DFT results

According to r²SCAN, CoRuV6 (space group Pm-3, cubic) has a volume of 12.9 Å^3/atom.
At the BEEF-vdW level, SiSe (space group P63mc) shows a volume of 27.7 Å^3/atom.
According to LDA, Ti2O3 (space group Ia-3, cubic) (remark: doubtful) has a volume of 10.2 Å^3/atom. When Ti2O3 (R-3c) is measured, the volume is 10.44 Å³/atom (diffraction).
According to OFR2, Al2Rh4MnCr (space group P4/mmm, tetragonal) has a volume of 13.3 Å^3/atom.
According to HSE03, Ni5Co2Sn (space group I4/mmm) (at 2.5 GPa) (remark: doubtful) has a volume of 11.9 Å^3/atom.
At the r²SCAN level, Co3RuNi4Si4 (space group P-1) shows a volume of 10.9 Å^3/atom.
According to PBEsol, ZnCd6S2Se5 (space group R3m, rhombohedral) has a volume of 26.4 Å^3/atom.
At the PBEsol level, Nb8Ru3Cu5 (space group P4mm) shows a volume of 15.1 Å^3/atom.